We ran GGA-PBEsol on tetragonal magnesium scandium zirconium oxide (MgSc2ZrO6) [P4/mmm] and found that its density is 4.150 g/cm3, its mean distance to the closest neighbouring atom is 2.109 angstrom, its lattice parameter a is 3.837 angstrom, its unit-cell parameter c is 8.191 angstrom and its mean Mg-site bond distance (CN = 4) is 2.713 angstrom.

When a sheet of ZrSnSe4 is calculated with GGA-PBEsol, the mean distance to the closest neighbouring atom is 2.685 angstrom, the height difference Δz between the highest and lowest atoms is 3.198 angstrom, the lattice parameter a is 3.716 angstrom, the lattice parameter b is 6.686 angstrom and the mean Se-site bond distance (CN = 3) is 2.705 angstrom.

We ran PW91 on GaAlPSb [Pmm2] (+1% biaxial strain in the (010) plane) and found that its theoretical E_g (direct) is 0.288 eV.

When GaBAsBi [R3m] is calculated with PET-OMat-S (machine-learned potential) (remark: doubtful: it includes the strain energy of another functional's geometry), the ΔE_f is 0.24 eV/atom.

When hexagonal tungsten molybdenum selenide (WMoSe4) [P-6m2] (-1.6% (0001) biaxial strain) is calculated with PBE+D3(BJ), the average electron effective mass is 0.44 m0.

When trigonal W4S3Se5 [P3m1] (-2% (0001) biaxial strain) is calculated with PBE+D3(BJ), the lattice strain perpendicular to the (0001) planes is 0.731 %.

When a 2D sheet of LiO4Br (lattice fixed to that of LiO4I) is calculated with DFT-LDA, the EA is 5.21 eV.

We ran PET-OMAD-S+D3(BJ) (machine-learned potential) on LiAg3O2 [Ibam] and found that its mean atomic volume is 13.0 Å3/atom. In experiments on it, the volume is 14.10 Å³/atom (diffraction).

We ran GGA-PBE on AgCu2AuSn2 [I4mm] and found that its mean atomic volume is 18.9 Å3/atom.

We ran GGA-PBE on orthorhombic TaCSi [Fdd2] (external pressure of 1.5 GPa) and found that its mean atomic volume is 12.2 Å3/atom.

We ran GGA-PBEsol on tetragonal intermetallic MoFe2Al [I4/mmm] (+0.75% (001) biaxial strain) and found that its lattice parameter a is 4.169 angstrom, its unit-cell parameter c is 5.659 angstrom, its density is 7.922 g/cm3, its mean distance to the closest neighbouring atom is 2.519 angstrom, its minimum distance from Fe to its nearest neighbors is 2.519 angstrom and its longest Fe bond length in the first coordination shell is 2.519 angstrom.

We ran revPBE on tetragonal intermetallic MnFe6Co [P4/mmm] (P4/mmm ordering, 100% unlike pairs) and found that its DOS near E_F (about ±0.4 eV) is 0.902 states/eV per atom, its spin polarization ratio near the Fermi energy is 29.96 % and its maximum site-projected spin moment is 2.411 Bohr magnetons.

We ran GGA-PBE on monoclinic intermetallic NbTaAl6 [C2/m] ((001) in-plane biaxial strain of +2%, no out-of-plane cell relaxation) and found that its mean distance to the closest neighbouring atom is 2.756 angstrom, its minimum distance from Al to its nearest neighbors is 2.755 angstrom and its longest Al bond length in the first coordination shell is 2.945 angstrom.

When rhombohedral gallium iron oxide (GaFeO3) [R32] (-2.4% (11-20) biaxial strain) is calculated with GGA-PBE (remark: not the ground state), the lattice strain perpendicular to the (11-20) planes is 2.141 %.

When cubic intermetallic Na3Cd [Fm-3m] is calculated with WC, the DOS near E_F (about ±0.2 eV) is 0.448 states/eV per atom and the ⟨v_F⟩ is 8.181 10⁵ m/s.

We ran GGA-PBEsol on GaAl3N4 [Pm] (+3.6% uniaxial strain along [100]) and found that its energy relative to the unstrained structure is 13.06 meV atom⁻¹ and its axial stress under uniaxial loading (tensile positive) is 11.04 GPa.